Calculated properties

Mg$_{2}$Co$_{2}$Ga [Immm], constrained to the Mg$_{2}$Pd$_{2}$Ga lattice by DFT (PBEsol) → near-Fermi-level density of states (DOS, window half-width ≈ 0.2 eV) 0.882 states/eV per atom, spin polarization near the Fermi level -43.81 %, maximum atom-resolved spin moment 0.714 Bohr magnetons
Cr$_{5}$Ni$_{3}$ [Cmmm] by r2SCAN meta-GGA → atomic volume 10.9 Å³ per atom
LaCuF$_{6}$ [R$\bar{3}$m], constrained to the AcCuF$_{6}$ lattice by mBJ → calculated bandgap 3.20 eV
ordered Si$_{0.5}$Ge$_{0.4}$Sn$_{0.1}$ [Imm2] by PET-OMat-S (machine-learned potential) (remark: without LO-TO splitting) → highest optical phonon frequency at Γ 461 cm⁻¹
Ru$_{7}$Co [Fm$\bar{3}$m] by optB86b-vdW → E$_{f}$ 0.14 eV per atom
UCd2O5 [C2/c], +1% biaxial strain in the (001) plane by DFT (PBEsol) → ε$_{s}$ 15.0
LaAuO$_{2}$ [P2/c] by optPBE-vdW → atomic volume 18.7 Å³ per atom
Ti4AuTl3 [P4/mmm] by SevenNet-l3i5 (machine-learned potential) (remark: doubtful: it relaxed to a cell whose proportions differ from the given one's by over 8%; without LO-TO splitting) → highest optical phonon frequency at Γ 182 cm⁻¹
CaCuBi [P6$_{3}$mc] by DFT (PBEsol) → theoretical density 7.542 g/cc, avg. NN distance r$_{NN}$ 2.820 angstrom, a-axis length 4.592 angstrom, cell parameter along the c axis 7.539 angstrom, closest interatomic contact involving bismuth 2.739 angstrom
CsPH [P1] by AM05 → hole effective mass (harmonic mean over directions) 3.100 m0
ZnY$_{2}$GeN$_{4}$ [I$\bar{4}$2m] by SevenNet-0 (machine-learned potential) → G$_{H}$ 32.34 GPa, aggregate Young's modulus Y (VRH) 88.49 GPa, C$_{11}$ 159.2 GPa, C$_{12}$ 96.56 GPa, C$_{13}$ 97.10 GPa, C$_{33}$ 120.1 GPa
InCo$_{5}$S$_{8}$ [C2/m] by MACE-MPA-0 (machine-learned potential) (remark: without LO-TO splitting) → highest optical phonon frequency at Γ 329 cm⁻¹
Ba$_{2}$Si$_{3}$O$_{8}$ [P2$_{1}$], under biaxial strain of +1.5% in the (001) plane by HSEsol+SOC → calculated min. direct gap 6.117 eV
MnFe [Cmmm] by MEAM (force field) → atomic volume 12.1 Å³ per atom
In2TiN3 [Cmmm] by DFT-LDA → near-Fermi-level density of states (DOS, window half-width ≈ 0.4 eV) 0.360 states/eV per atom
CdPt$_{5}$Pd$_{2}$ [I4/mmm], +5.4% shear deformation between [001] and [100] by HISS → calculated bandgap 0.00 eV
ordered Cs$_{0.5}$Rb$_{0.5}$NaSe$_{0.5}$S$_{0.5}$ [Amm2] by HSE06 hybrid DFT → atomic volume 31.0 Å³ per atom
TaNb$_{2}$Co$_{8}$Al [R3m] by SCAN (remark: doubtful: it includes the strain energy of another functional's geometry) → E$_{f}$ -0.16 eV per atom
Y$_{2}$Ni$_{4}$In$_{3}$ [P$\bar{3}$m1] by HSE06 hybrid DFT (remark: doubtful: it includes the strain energy of another functional's geometry) → E$_{f}$ -0.39 eV per atom
NbMoCdC [P-3m1] by HSE06 hybrid DFT (remark: doubtful: it includes the strain energy of another functional's geometry) → E$_{f}$ -0.20 eV per atom
ScTiCu$_{2}$ [P4/mmm] by PET-OMat-S (machine-learned potential) (remark: without LO-TO splitting) → highest optical phonon frequency at Γ 231 cm⁻¹
ZrMn$_{6}$Ge$_{6}$ [P6/mmm], spin-parallel state by HSE06 hybrid DFT → calculated bandgap 0.00 eV
CrMn$_{2}$Cu [Fm$\bar{3}$m] by r2SCAN meta-GGA → E$_{f}$ 0.45 eV per atom
KYO2 [P63/mmc], at 10 GPa by r2SCAN meta-GGA → C$_{33}$ 203.0 GPa, C$_{44}$ 53.10 GPa, Voigt-Reuss-Hill Poisson ratio ν$_{VRH}$ 0.284, v$_{L}$ (polycrystal) 6.972 km/s, transverse sound velocity v$_{t}$ of the polycrystalline aggregate 3.832 km/s, θ$_{D}$^el 520.1 K
BaY$_{2}$Hg$_{4}$ [Immm] by r2SCAN+SOC (remark: doubtful: it includes the strain energy of another functional's geometry) → E$_{f}$ -0.64 eV per atom
VO2 [Pa-3] by DFT (PBEsol) → total magnetic moment per atom 0.33 μ_B/atom
PdCo2Pt5Ni2 [P2/m], +2% uniaxial strain along [100] by PBEsol+DMFT → largest persistent d-electron local moment in the paramagnet 1.474 Bohr magnetons, largest instantaneous d-shell magnetic moment 1.880 Bohr magnetons, quasiparticle mass enhancement 2.514
Cu by DFT (PBEsol) → near-Fermi-level density of states (DOS, window half-width ≈ 0.2 eV) 0.296 states/eV per atom, ⟨v$_{F}$⟩ 10.96 10⁵ m/s, G$_{H}$ 58.65 GPa, aggregate Young's modulus Y (VRH) 157.3 GPa, C$_{11}$ 204.8 GPa, C$_{12}$ 145.0 GPa [observed: shear modulus 45.5 GPa (polycrystal, 293 K), Young's modulus 130 GPa (fcc, 298 K), C11 168.4 GPa (single crystal, 300 K, adiabatic), C12 121.4 GPa (A1, single crystal, 298 K, adiabatic)]
CO$_{2}$ [Pnma], at 4 GPa by TPSSh → calculated bandgap 8.19 eV
SrPtIn$_{6}$ [P4/mmm] by DFT (PBEsol) → near-Fermi-level density of states (DOS, window half-width ≈ 0.2 eV) 0.327 states/eV per atom
InF$_{3}$ [R$\bar{3}$c], under biaxial strain of -1% in the (0001) plane by r2SCAN meta-GGA (remark: doubtful: the pseudopotential, basis or grid may have caused an error) → a-axis length 5.194 angstrom, cell parameter along the c axis 14.81 angstrom, theoretical density 4.949 g/cc [observed: unstrained InF3 (R-3c): a = 5.41, c = 14.377 Å (diffraction); unstrained InF3 (hexagonal, R-3c): density 4.39 g/cm³ (298 K)]
P [R$\bar{3}$m], at 6 GPa by r2SCAN+D3(BJ) → atomic volume 19.0 Å³ per atom [observed: P (Cmce) at ambient pressure: volume 19.03 Å³/atom (293 K, diffraction)]